Compound; Space group; System; measured; Method; Remark; Result
CdI2-type MgI2; P-3m1; sheet, 2 layers; -; PBE+D3(BJ); doubtful: the result may have an error that comes from the set-up or the analysis; CBM effective mass 0.42 m0
Hf2P2S; P-3m1; (11-20) slab, t_film = 5.6 Å; -; PBEsol; -; WF 4.11 eV
4H-GaSe; -; -; GaSe (P63mc): band gap 3.5 eV (film, 1 layer, 77 K, scanning tunnelling spectroscopy); LDA; -; calculated electronic band gap 0.55 eV
c-BN; -; (110) slab, t_film = 9.0 Å; -; PBE; -; surface energy per unit area 2.78 J m-2
AlSb; -; (110) slab, t_film = 13.2 Å; ionisation energy 5.22 eV ((110) face); PBE; -; ionization energy 4.82 eV
MoS6W2; -; V_Mo^{0} defect in a sheet, 36 atoms per supercell; -; HSE06; doubtful; calculated largest spacing between adjacent energy levels near the Fermi level 0.815 eV
Cd3Sc; P63/mmc; (0001) slab, t_film = 4.8 Å; -; r²SCAN; -; "avg. NN distance rNN 2.969 angstrom; slab thickness between the outermost nuclei 2.893 angstrom; closest atom–atom distance 2.969 angstrom"
Zr4AuP; P4/mcc; (101) surface, 6.2 Å film; -; PBE; doubtful: it includes the strain energy of another functional's geometry; surface energy per unit area 1.70 J m-2
BaO6SnSrZr; I-4; -; -; MACE-MPA-0 (machine-learned potential); -; mean atomic volume 14.5 Å3/atom
Si3GeSn2; Cm; (010) surface, 4.1 Å film, hydrogen-capped; -; PBE; -; surface energy γ relative to the bulk crystal and gas-phase H2 0.206 J m-2
Nowotny–Juza LiNZn; -; (110) slab, t_film = 10.3 Å; -; HSE06@PBE; -; ionization energy 4.63 eV
In3AsSb2; Imm2; (100) surface, 9.2 Å film; -; PBE; -; surface energy per unit area 0.36 J m-2